Calculated properties

With r²SCAN, we obtain for LaYGa2O6 [Ibca] a cell volume per atom of 13.0 Å^3/atom.
With r²SCAN+U, we obtain for NiSi2O5 [P-1] a cell volume per atom of 10.3 Å^3/atom.
Calculations on Li2AuSb [F-43m] with r²SCAN+rVV10 yield a cell volume per atom of 17.4 Å^3/atom. In experiments on it, the volume is 16.71 Å³/atom (diffraction).
Calculations on copper metastannate [Ibca] with r²SCAN+rVV10 yield a cell volume per atom of 11.5 Å^3/atom.
Calculations on poitevinite (CuSO4·H2O) with r²SCAN+U yield a cell volume per atom of 9.8 Å^3/atom. In experiments on CuSO4·H2O (P-1), the volume is 9.69 Å³/atom (100 K, diffraction).
With r²SCAN, we obtain for NbMn3Al8 [Pmmm] a cell volume per atom of 14.6 Å^3/atom.
Calculations on ZrTi2Nb [P-3m1] with r²SCAN yield a cell volume per atom of 19.1 Å^3/atom.
Calculations on Ti2CuSn [Fm-3m] (without spin polarization) with r²SCAN yield a cell volume per atom of 16.7 Å^3/atom.
Calculations on Ni7Fe10O24 [C2/m] with r²SCAN yield a cell volume per atom of 10.2 Å^3/atom.
Calculations on CuFe(CO3)2 [P21] with r²SCAN+U+rVV10 yield a cell volume per atom of 10.0 Å^3/atom.
Calculations on VMoF8 [P21/c] with r²SCAN+U+rVV10 yield a cell volume per atom of 12.7 Å^3/atom.
Calculations on Pt2SnVSe6 [Pm] with r²SCAN+rVV10 yield a cell volume per atom of 21.7 Å^3/atom.
Calculations on Li2Mn2GaTe5 [P21] with r²SCAN yield a cell volume per atom of 30.6 Å^3/atom.
With r²SCAN, we obtain for FeInO3 [C2/m] a cell volume per atom of 12.6 Å^3/atom. Measurements on FeInO3 (P63/mmc) find a volume of 11.67 Å³/atom (296 K, diffraction).
Calculations on CoAgAs [P4/nmm] with r²SCAN+rVV10 yield a cell volume per atom of 15.1 Å^3/atom.
With r²SCAN+rVV10, we obtain for YSn2S3Cl [Cm] a cell volume per atom of 26.2 Å^3/atom.
With r²SCAN+rVV10, we obtain for CTeO5 [P-1] a cell volume per atom of 12.6 Å^3/atom.
With r²SCAN+rVV10, we obtain for bismuth orthoborate [P6322] a cell volume per atom of 13.0 Å^3/atom. In the lab, BiBO3 (P21/c) shows a volume of 13.07 Å³/atom (diffraction).
With r²SCAN, we obtain for RbVF3 [P63/mmc] a cell volume per atom of 16.2 Å^3/atom. Experimentally, RbVF3 (Pm-3m) has a volume of 14.63 Å³/atom (diffraction).
With r²SCAN+rVV10, we obtain for Cu2MgSiTe4 [C2/m] a cell volume per atom of 25.6 Å^3/atom.
Calculations on Re9Ge [Amm2] with r²SCAN yield a cell volume per atom of 14.6 Å^3/atom.
With r²SCAN+U, we obtain for Ba2CuO3 [Immm] a cell volume per atom of 17.1 Å^3/atom.
Calculations on Ni4AlAs3 [P-6m2] with r²SCAN yield a cell volume per atom of 13.9 Å^3/atom.
Calculations on LuAu2CrS4 [C2/c] with r²SCAN yield a cell volume per atom of 22.1 Å^3/atom.
With r²SCAN, we obtain for LaSc3InN5 [P3] a cell volume per atom of 13.6 Å^3/atom.
Calculations on Al2As3F15 [P31m] with r²SCAN yield a cell volume per atom of 17.6 Å^3/atom.
With r²SCAN, we obtain for Lu2Ta5V3Fe20 [I-4m2] a cell volume per atom of 13.7 Å^3/atom.
Calculations on Ti2Pt3Ag [Pmc21] with r²SCAN yield a cell volume per atom of 15.8 Å^3/atom.
Calculations on MoMnC [Fdd2] with PBEsol yield a cell volume per atom of 10.9 Å^3/atom.
With r²SCAN+rVV10, we obtain for TiIr2O7 [P2/m] a cell volume per atom of 11.1 Å^3/atom.
Calculations on MnRu3Si4 [P1] with r²SCAN yield a cell volume per atom of 12.9 Å^3/atom.
With r²SCAN, we obtain for CsFeO2 [I-42d] a cell volume per atom of 18.4 Å^3/atom.